First-principles data

## NaMgBO3 (C2/c, #15)
r²SCAN results
unit cell dimension a: 4.987 Å
lattice parameter b: 8.794 Å
cell parameter along the c axis: 5.476 Å
lab value: a = 5.013, b = 8.801, c = 5.528 Å (295 K, powder X-ray diffraction, on the paper's own axes)

## GeSb2Se4 (R3m, #160), S dopant on a Se site (next to 6 Sb), 1 in 16
LDA results
remark: doubtful: it includes the strain energy of another functional's geometry
ΔE_sub: -0.17 eV

## NaPb3 (Pm-3m), (111) surface, 14.0 Å film
revPBE+D3(BJ) results
remark: doubtful: it includes the strain energy of another functional's geometry
surface energy: 0.70 J/m2

## ZrTiCu2 (Cm, #8), Li dopant on a Cu site (site 1 of 3), 1 in 12
GGA-PBEsol results
unit cell dimension a: 6.116 Å
lattice parameter b: 8.284 Å
cell parameter along the c axis: 4.975 Å
average bond length at the dopant site (10 nearest neighbors): 2.746 Å
relative change in mean atomic volume: 0.467 %

## tetragonal WSi2 (I4/mmm), (001) surface, 3.9 Å film
PW91 results
remark: doubtful: it includes the strain energy of another functional's geometry
surface energy: 2.30 J/m2

## Ga4AlAs5(11-20) slab (R3m, #160), 8.1 Å film
GGA-PBE results
ionization energy: 5.04 eV

## TiMoN2(11-20) slab (P-6m2, #187), 3.5 Å film
r²SCAN results
work function φ: 3.66 eV

## HfTa2C3(001) slab (I4/mmm, #139), 13.5 Å film
rev-vdW-DF2 results
surface energy: 2.12 J/m2

## VAsBr (P3m1, #156), ultrathin sheet, 2 layers
PBE+D2 results
remark: doubtful
work function φ: 3.83 eV

## Ti5SiN8 (I-4, #82), neutral interstitial Li atom, 28-atom cell
revTPSS results
remark: doubtful
total spin magnetic moment of the cell: 0.185 μB
largest atomic spin magnetic moment: 0.023 μB

## MgCd2Cl6 (P-31m), sheet, 2 layers
PBE+D3(BJ) results
CBM effective mass: 0.43 m_e

## AlGaB2P4 (P-42m)
PET-OMAD-S+D3(BJ) (machine-learned potential) results
formation energy from the elements: -0.23 eV atom⁻¹

## Cd2Zn3Se4Te(100) slab (Imm2, #44), 8.5 Å film
LDA results
E_vac − E_CBM: 4.29 eV

## CoNiAl2O6 (R3, #146)
PET-OMat-S (machine-learned potential) results
bulk elastic modulus: 201 GPa

## vacancy-ordered double perovskite Cs2SnCl6 (Fm-3m, #225)
PET-OMat-S (machine-learned potential) results
formation energy from the elements: -1.72 eV atom⁻¹

## SnGeSb2Te5 (Cm, #8)
GGA-PBE results
atomic volume: 33.5 Å³ per atom

## PdNiGe2 (Pmn21, #31)
PET-OMat-S (machine-learned potential) results
lowest zone-center optical phonon frequency (negative if imaginary): 82.86 cm⁻¹

## NaMoO2(11-20) slab (R-3m, #166), 5.6 Å film
RPBE results
remark: doubtful: it includes the strain energy of another functional's geometry
surface energy: 0.57 J/m2

## WMoTe4 (P-6m2, #187), Sb dopant on a W site, 1 in 4
r²SCAN results
remark: doubtful: it includes the strain energy of another functional's geometry
ΔE_sub: 2.49 eV

## SnGeO4 (I41md), (110) surface, 9.4 Å film
PBEsol+D3 results
E_vac − E_CBM: 6.52 eV

## Li (Fm-3m)
LDA results
bulk elastic modulus: 15 GPa
lab value: Li (Im-3m): bulk modulus = 11.6 GPa (isothermal)

## MnP-type PdGe(001) slab, 6.2 Å film
r2SCAN+D3(BJ)-ATM results
theoretical E_g: 0.00 eV

## Sn2CGe (R3m, #160), neutral Sn antisite on the Ge site, 28-atom cell, from the pure elements
GGA-PBEsol results
formation energy E_f: 0.66 eV

## TaTiSi4 (F222)
GGA-PBE results
theoretical E_g: 0.00 eV

## Al2In2P2AsSb (Pm, #6)
GGA-PBEsol results
CBM effective mass: 0.08 m_e

## CoPdSi2 (P21)
LDA results
remark: doubtful: it includes the strain energy of another functional's geometry
formation energy from the elements: -0.53 eV atom⁻¹

## BiSbTe3 (R3m, #160), ultrathin sheet, 2 layers
PBE0@PBE results
theoretical E_g: 1.14 eV

## SrCaZrRuO6 (I-4, #82)
WC results
remark: doubtful: it includes the strain energy of another functional's geometry
alloy formation enthalpy from the I4/m parent compounds Sr2ZrRuO6 and Ca2ZrRuO6: 4.735 meV atom⁻¹

## PdNi2(001) slab (C2/c, #15), 4.2 Å film
vdW-DF results
net spin moment: 0.59 μ_B/atom

## calcite CaCO3, neutral O monovacancy, 40-atom cell, from the pure elements
WC results
remark: doubtful: it includes the strain energy of another functional's geometry
formation energy E_f: 4.84 eV

## CaN2 (I4/mmm, #139)
PBE+D4 results
theoretical E_g: 0.00 eV

## VS2 (P-3m1, #164)
PBE+D3(BJ) results
theoretical E_g: 0.00 eV